Relaxed structures from a DFT study of Bi on Sb's site in Sb2Te3 (R-3m)

They can include metastable forms and reference structures, such as a clean host or a free molecule. Learned potentials proposed many of the starting structures, and made any amorphous part.

A periodic cell (BiSb19Te30), relaxed in r2SCAN+rVV10:
50
Lattice="10.7161 -3.7122 0 -4.2864 2.4748 -10.3073 0 14.8487 0" pbc="T T T"
Sb -2.147 8.657 -8.355
Sb 2.141 8.664 -8.353
Bi 2.144 1.245 -8.315
Sb 6.437 1.228 -8.326
Sb 0 4.967 -8.335
Sb 4.289 4.96 -8.334
Sb 6.43 8.656 -8.343
Sb -0.012 12.369 -8.329
Sb 4.289 12.362 -8.334
Sb -2.153 16.081 -8.339
Te 4.328 -0.016 -6.599
Te -2.154 3.729 -6.634
Te 6.407 3.734 -6.636
Te 2.12 3.814 -6.597
Te 4.268 7.448 -6.641
Te -0.027 7.45 -6.641
Te -2.171 11.141 -6.638
Te 6.408 11.142 -6.634
Te 2.125 11.151 -6.638
Te -0.086 14.83 -6.602
Te 6.455 -1.253 -3.676
Te 0.01 2.462 -3.697
Te 4.31 2.451 -3.688
Te 8.592 2.465 -3.688
Te 2.173 6.179 -3.689
Te 6.449 6.168 -3.687
Te 0.022 9.888 -3.678
Te 4.313 9.891 -3.676
Te 8.588 9.886 -3.673
Te 2.167 13.598 -3.682
Sb 8.568 -2.467 -1.978
Sb 2.129 1.247 -1.995
Sb 6.433 1.243 -1.981
Sb 4.289 4.945 -1.981
Sb 0.008 4.963 -2.001
Sb 8.572 4.952 -1.984
Sb 2.146 8.664 -1.983
Sb 6.433 8.654 -1.986
Sb 0.002 12.382 -1.977
Sb 4.287 12.377 -1.972
Te 0.001 0.002 -0.008
Te 4.268 0.016 -0.018
Te 8.59 0.016 -0.019
Te 2.14 3.716 -0.017
Te 6.428 3.717 -0.008
Te -0.001 7.426 -0.016
Te 4.286 7.424 -0.006
Te 8.573 7.423 -0.004
Te 2.147 11.139 -0.009
Te 6.425 11.121 -0.013

A periodic cell (BiSb37Te57), relaxed in r2SCAN+rVV10:
95
Lattice="-4.2864 9.8991 -10.3073 -15.0026 3.7122 0 -4.2864 12.3739 10.3073" pbc="T T T"
Sb -17.151 12.374 -8.325
Sb -12.865 12.369 -8.328
Sb -8.58 12.373 -8.325
Te -4.293 7.427 -6.621
Te -15.008 11.141 -6.622
Te -10.723 11.138 -6.621
Te -6.436 11.136 -6.621
Te -17.157 14.849 -6.622
Te -12.874 14.838 -6.62
Te -8.577 14.845 -6.615
Te -10.716 6.19 -3.682
Te -6.432 6.188 -3.686
Te -17.146 9.905 -3.68
Te -12.861 9.904 -3.679
Te -8.574 9.902 -3.682
Te -4.288 9.902 -3.676
Te -15.004 13.614 -3.68
Te -10.725 13.619 -3.69
Te -6.426 13.615 -3.681
Te -17.146 17.324 -3.677
Te -12.865 17.322 -3.679
Te -8.569 17.323 -3.684
Sb -4.289 4.938 -1.999
Sb -12.86 4.953 -1.983
Sb -8.572 4.953 -1.979
Sb -15.005 8.671 -1.973
Sb -10.716 8.667 -1.978
Sb -6.43 8.666 -1.974
Sb -17.146 12.382 -1.972
Sb -12.861 12.38 -1.978
Sb -8.586 12.389 -1.999
Sb -19.288 16.087 -1.97
Sb -14.989 16.099 -1.988
Sb -10.714 16.091 -1.974
Sb -6.424 16.09 -1.975
Sb -17.141 19.801 -1.973
Sb -12.858 19.805 -1.98
Sb -8.572 19.8 -1.985
Te -10.72 3.712 0
Te -6.433 3.709 -0.003
Te -2.149 3.711 -0.003
Te -12.862 7.426 0.001
Te -8.578 7.422 0.006
Te -4.294 7.404 -0.008
Te -15.007 11.145 0.007
Te -10.721 11.141 -0.001
Te -6.453 11.147 -0.006
Te -12.858 14.849 0.003
Te -17.134 14.859 0.004
Te -8.573 14.853 -0.004
Te -19.286 18.564 0.008
Te -14.997 18.563 0.004
Te -10.721 18.563 -0.001
Te -21.434 22.277 0.001
Te -17.145 22.275 -0.001
Te -12.858 22.276 -0.004
Sb -15.011 6.18 1.976
Sb -10.728 6.182 1.98
Sb -6.449 6.175 1.997
Sb -17.14 9.889 1.993
Sb -12.866 9.897 1.975
Sb -8.593 9.886 1.994
Bi -4.291 9.898 1.998
Sb -14.994 13.602 2.002
Sb -10.716 13.611 1.979
Sb -6.433 13.623 1.997
Sb -17.149 17.339 2.001
Sb -12.866 17.321 1.982
Sb -8.582 17.324 1.98
Sb -19.293 21.04 1.979
Sb -15.003 21.038 1.98
Sb -10.721 21.035 1.984
Te -6.502 8.622 3.721
Te -15.003 8.651 3.683
Te -10.739 8.66 3.685
Te -17.087 12.336 3.724
Te -12.849 12.374 3.687
Te -8.579 12.373 3.689
Te -15.004 16.09 3.695
Te -10.718 16.086 3.684
Te -6.439 16.099 3.686
Te -19.294 16.161 3.725
Te -17.144 19.816 3.688
Te -12.862 19.801 3.685
Te -14.987 11.129 6.633
Te -10.715 11.136 6.624
Te -6.425 11.135 6.617
Te -17.145 14.849 6.619
Te -8.572 14.841 6.615
Te -12.856 14.85 6.624
Te -19.287 18.579 6.633
Sb -15 13.614 8.325
Sb -10.715 13.614 8.325
Sb -6.428 13.613 8.326
Te -4.288 12.372 10.304

A periodic cell (BiSb19Te30), relaxed in HSE06:
50
Lattice="10.7161 -3.7122 0 -4.2864 2.4748 -10.3073 0 14.8487 0" pbc="T T T"
Sb -2.145 8.654 -8.366
Sb 2.143 8.661 -8.364
Sb 6.432 8.654 -8.354
Bi 2.146 1.242 -8.326
Sb 6.439 1.225 -8.337
Sb 0.002 4.964 -8.346
Sb 4.291 4.957 -8.345
Sb -0.01 12.366 -8.34
Sb 4.291 12.359 -8.345
Sb -2.151 16.078 -8.35
Te -2.151 3.724 -6.668
Te 6.41 3.73 -6.67
Te -0.023 7.445 -6.675
Te 4.271 7.444 -6.675
Te -2.167 11.137 -6.672
Te 2.128 11.147 -6.673
Te 6.412 11.138 -6.669
Te 4.332 -0.02 -6.633
Te 2.124 3.809 -6.631
Te -0.082 14.826 -6.636
Te 0.007 2.467 -3.663
Te 4.307 2.455 -3.654
Te 8.588 2.469 -3.653
Te 2.17 6.183 -3.655
Te 6.445 6.173 -3.653
Te 6.452 -1.248 -3.642
Te 0.018 9.892 -3.643
Te 4.31 9.895 -3.641
Te 8.585 9.89 -3.638
Te 2.163 13.602 -3.648
Sb 8.567 -2.464 -1.967
Sb 2.127 1.25 -1.984
Sb 6.432 1.246 -1.97
Sb 4.287 4.948 -1.97
Sb 0.006 4.966 -1.99
Sb 8.57 4.955 -1.973
Sb 2.144 8.667 -1.971
Sb 6.431 8.657 -1.975
Sb 0 12.385 -1.966
Sb 4.285 12.38 -1.961
Te 0.001 0.002 -0.008
Te 4.268 0.016 -0.018
Te 8.59 0.016 -0.019
Te 2.14 3.716 -0.017
Te 6.428 3.717 -0.008
Te -0.001 7.426 -0.016
Te 4.286 7.424 -0.006
Te 8.573 7.423 -0.004
Te 2.147 11.139 -0.009
Te 6.425 11.121 -0.013

A periodic cell (BiSb19Te30), relaxed in DD-RSH-CAM:
50
Lattice="10.7161 -3.7122 0 -4.2864 2.4748 -10.3073 0 14.8487 0" pbc="T T T"
Sb -2.147 8.654 -8.355
Sb 2.143 8.663 -8.353
Bi 2.147 1.245 -8.318
Sb 6.444 1.224 -8.325
Sb 0.002 4.967 -8.332
Sb 4.291 4.959 -8.331
Sb 6.433 8.653 -8.344
Sb -0.014 12.363 -8.327
Sb 4.297 12.361 -8.331
Sb -2.15 16.076 -8.337
Te 4.345 -0.028 -6.593
Te -2.155 3.726 -6.631
Te 6.41 3.727 -6.637
Te 2.121 3.817 -6.59
Te 4.273 7.448 -6.645
Te -0.028 7.452 -6.644
Te -2.169 11.135 -6.643
Te 2.125 11.148 -6.637
Te 6.409 11.138 -6.642
Te -0.091 14.822 -6.6
Te 6.456 -1.252 -3.675
Te 0.005 2.464 -3.698
Te 4.309 2.459 -3.691
Te 8.589 2.466 -3.687
Te 2.171 6.19 -3.693
Te 6.446 6.167 -3.69
Te 0.02 9.894 -3.683
Te 4.308 9.893 -3.679
Te 8.584 9.888 -3.672
Te 2.16 13.604 -3.683
Sb 8.568 -2.465 -1.973
Sb 6.427 1.242 -1.979
Sb 2.126 1.255 -1.998
Sb 4.283 4.949 -1.98
Sb 0.012 4.967 -2.001
Sb 8.573 4.956 -1.985
Sb 2.142 8.668 -1.981
Sb 6.43 8.651 -1.99
Sb -0.001 12.384 -1.974
Sb 4.282 12.382 -1.971
Te 0.004 0.002 -0.005
Te 4.265 0.017 -0.019
Te 8.597 0.018 -0.02
Te 2.14 3.716 -0.014
Te 6.43 3.718 -0.011
Te -0.001 7.426 -0.014
Te 4.285 7.423 -0.006
Te 8.574 7.425 -0.004
Te 2.145 11.138 -0.006
Te 6.428 11.115 -0.014
